DFT results

Compound & Space group & System & Method & Remark & Mean atomic volume [Å³/atom] & observed \\
\hline
Zr$_2$O & P-3m1 & - & mBEEF & - & 16.0 & - \\
Hf6Al2O & P-3m1 & - & r2SCAN meta-GGA & - & 18.3 & - \\
cesium hydride (CsH) & Pm-3m & - & vdW-DF-C09 & - & 25.9 & CsH (Fm-3m): volume 32.40 Å³/atom (diffraction) \\
MnP-type zirconium monotelluride & - & - & DFT-LDA & - & 23.5 & volume 24.20 Å³/atom (293 K, diffraction) \\
RuO4 & C2/c & +1% biaxial strain in the (001) plane & PET-MAD-S 1.6+D3(BJ) (machine-learned potential) & - & 15.3 & - \\
Fe$_3$GeO$_4$ & I-42m & - & DFT (PBEsol) & not the ground state & 12.5 & - \\
TaNbPd6 & P-6m2 & -1% biaxial strain in the (11-20) plane & DFT (PBEsol) & - & 14.8 & - \\
Cu$_2$SrGeSb$_2$ & P-3m1 & -1% biaxial strain in the (0001) plane & r2SCAN meta-GGA & - & 22.6 & - \\
AuCuHgSnTe4 & I-4 & - & SevenNet-0 (machine-learned potential) & - & 32.8 & - \\
Al$_2$In$_2$Cu$_4$S$_6$TeSe & P1 & at 1.5 GPa & MACE-MPA-0 (machine-learned potential) & - & 21.3 & - \\
AlFe$_3$Ti$_2$ & P4/mmm & - & DFT (PBEsol) & - & 12.1 & - \\
SnIn$_5$Sb$_2$AsTe & P1 & +2% biaxial strain in the (001) plane & PET-OMat-S+D3(BJ) (machine-learned potential) & - & 34.8 & - \\
Ni$_5$PtFeMn & Amm2 & - & HSEsol & - & 11.7 & - \\
Sn$_3$TaS$_3$Se$_5$ & Pm & - & r²SCAN+rVV10 & - & 25.0 & - \\
NiTi$_4$Hf$_2$Sb & Pm & +0.8% biaxial strain in the (100) plane & HSE06 hybrid DFT & - & 17.8 & - \\
Hg2Cu2S3Te & Cm & - & PET-OMAD-S (machine-learned potential) & - & 22.5 & - \\
Mo$_7$Zr & P4/mmm & - & PET-MAD-S 1.6 (machine-learned potential) & - & 16.3 & - \\
SnCr$_3$N & Pm-3m & - & DFT (PBEsol) & - & 11.7 & - \\
Au6Sn2Bi3Sb & Amm2 & -0.8% uniaxial strain along [001] & HSE06 hybrid DFT & - & 24.4 & - \\
Cu4ZnCdO8 & F-43m & - & SevenNet-l3i5 (machine-learned potential) & - & 11.2 & - \\
CoRu$_4$WTi$_2$ & C2/m & - & DFT (PBEsol) & - & 13.7 & - \\
TaZrSc$_2$N$_4$ & P2/m & +1.5% uniaxial strain along [001] & r2SCAN meta-GGA & - & 11.4 & - \\
MgLi$_3$O & Pm-3m & - & MACE-MPA-0 (machine-learned potential) & - & 13.8 & - \\
PtZrSr$_2$O$_6$ & I4/m & - & N12 & - & 12.8 & - \\